DFT results

crystal, symmetry, case, experiment, method, atomic volume [A^3/atom]
ZrNbMo, I4mm, -, -, PBEsol, 18.0
GaCu2LuS4, "I-4, No. 82", -, -, HSE06, 20.9
Al4SiC4, "P63mc, No. 186", -, "volume = 11.20 Å³/atom (298 K, diffraction)", PET-OMAD-S (machine-learned potential), 11.2
delafossite copper gallium oxide, "R-3m, No. 166", uniaxial [0001] strain of +0.8%, unstrained CuGaO2 (R-3m): volume = 11.32 Å³/atom (diffraction), MACE-MPA-0 (machine-learned potential), 11.5
HfRuI6, P-31m, -, -, LDA, 32.9
AlIr2Sr2Si, "P4mm, No. 99", (001)-plane biaxial strain: -1.5%, -, MACE-MPA-0 (machine-learned potential), 23.9
ZnWO4, P2/c, -, "volume = 11.07 Å³/atom (293 K, diffraction)", HSE06, 11.0
c-boron phosphide, -, uniaxial [001] strain of -2.4%, unstrained BP (F-43m): volume = 11.68 Å³/atom (diffraction), BLYP, 12.0
Pt2VHf, "Imma, No. 74", -, -, PET-OMAD-S (machine-learned potential), 16.0
Bi2OS2, "C2/m, No. 12", -, -, HSE06+D3(BJ), 21.8
MgHgZn2S4, P3m1, -, -, r2SCAN, 21.8
SnAl2MgO6, "P-3m1, No. 164", -, -, rVV10, 11.5
Sn2WZrS8, "C2/m, No. 12", -, -, HSE06, 23.5
vanadium pentafluoride, "P4/n, No. 85", pressure: 1.5 GPa, VF5 (Pnma) at ambient pressure: volume = 14.16 Å³/atom (diffraction), rVV10, 12.5
ruthenium monosilicide, "Pnma, No. 62", -, -, LDA, 13.1
L12 Pt3Mn, "Pm-3m, No. 221", -, volume = 14.83 Å³/atom (diffraction), r2SCAN, 14.9